Computed values

GFN1-xTB (tight binding) predicts that SnSi5C6 (P3m1) has a V/N of 11.6 Å^3/atom. DFT (PBEsol) gives tetragonal AlBP2 (P-4m2) a V/N of 15.7 Å^3/atom. DFT (PBEsol) gives pre-perovskite PTO a V/N of 14.5 Å^3/atom. Measurements on PbTiO3 (I4/m) find a volume of 14.65 Å³/atom (293 K, diffraction). PET-MAD-S 1.6 (machine-learned potential) predicts that tetragonal O5WZr (I4mm) has a V/N of 19.4 Å^3/atom. DFT-LDA gives monoclinic N3NbTaTi (C2) a V/N of 10.0 Å^3/atom. WC predicts that wurtzite mercury telluride (at 0.5 GPa) has a V/N of 34.6 Å^3/atom. In the lab, HgTe (F-43m) at ambient pressure shows a volume of 33.70 Å³/atom (diffraction). DFT (PBEsol) gives NbFe6Pb6 (P6/mmm) a V/N of 17.8 Å^3/atom. DFT (PBEsol) gives rock-salt indium nitride (-1.5% biaxial strain in the (001) plane) a V/N of 12.4 Å^3/atom. Experimentally, unstrained InN (P63mc) has a volume of 15.39 Å³/atom (diffraction). PBE+D3(BJ) gives trigonal SSnTe (P3m1) (+3% uniaxial strain along [0001]) a V/N of 26.6 Å^3/atom. DFT (PBE) gives orthorhombic CuPt (Cmmm) a V/N of 14.2 Å^3/atom. DFT (PBEsol) predicts that monoclinic O8Ru2TiW (P2/m) (-0.75% uniaxial strain along [001]) has a V/N of 10.6 Å^3/atom. AM05 gives tetragonal O5TaV (I4mm) (at 6 GPa) a V/N of 16.4 Å^3/atom. As measured, O5TaV (Pnma) at ambient pressure has a volume of 16.19 Å³/atom (diffraction). DFT (PBE) predicts that monoclinic B4Fe3Ni (Pm) (+1.6% biaxial strain in the (010) plane) has a V/N of 8.1 Å^3/atom. PBE+U gives Na3Ag3NiO4 (P63mc) a V/N of 16.5 Å^3/atom. DFT (PBE) predicts that orthorhombic NbO6ScSr2 (Pmm2) has a V/N of 13.8 Å^3/atom. r2SCAN meta-GGA gives stannite copper cadmium tin selenide (I-42m) (-0.8% biaxial strain in the (001) plane) a V/N of 24.4 Å^3/atom. When unstrained Cu2CdSnSe4 (I-42m) is measured, the volume is 24.26 Å³/atom (diffraction).